AuIn2 [Fm-3m] | GGA-PBEsol | volume: 23.3 Å³ per atom [lab value: volume = 22.91 Å³/atom (diffraction)]
Cr₂ZrN₃ [Immm] | GGA-PBE | net magnetic moment: 0.88 μB per atom
CoNiSi4 [P4/mmm] | GGA-PBEsol | density of states within about 0.2 eV of the Fermi level: 0.178 states/eV per atom
ZrHfSnSrO₆ [R3m] | GGA-PBE | formation energy: -2.89 eV per atom
WTe₂ (tungsten(IV) telluride), atomically thin sheet, uniaxial strain of +0.8% in the sheet plane, transverse to the shortest primitive vector | GGA-PBE | electron affinity: 3.75 eV
PbO (plumbous oxide), atomically thin sheet, +0.5% uniaxial strain along the shortest lattice vector | GGA-PBEsol (remark: without LO-TO splitting) | highest zone-center phonon frequency: 514 cm⁻¹
Cu₂Ni₂Co [R3m], (0001) biaxial strain, ε = +0.75% | MACE-MPA-0 (machine-learned potential) | energy relative to the unstrained cell: 1.420 meV/atom | mean in-plane stress, positive in tension: 2.634 GPa
NaTl-type LiZn [Fd-3m] | GGA-PBEsol | lowest optical phonon at the zone centre (negative if imaginary): 149.7 cm⁻¹
AgAu₃ [Pm3̄m], fixed Au₃Zn cell | DFT-LDA | shear modulus (Hill average): 43.55 GPa | Young's modulus (Hill average): 122.5 GPa | elastic constant C11: 241.8 GPa | elastic constant C12: 204.2 GPa | elastic constant C44: 75.61 GPa | Poisson's ratio (Hill average): 0.406
CdN₂ [I4/mmm] | DFT-LDA | calculated band gap: 2.19 eV
Cu₈HfSrGe₂ [Cmmm], (010) biaxial strain, ε = -1.6% | GGA-PBEsol | volume: 14.3 Å³ per atom
PbSi₁₁ [P3m1] | GGA-PBEsol | bulk modulus: 83 GPa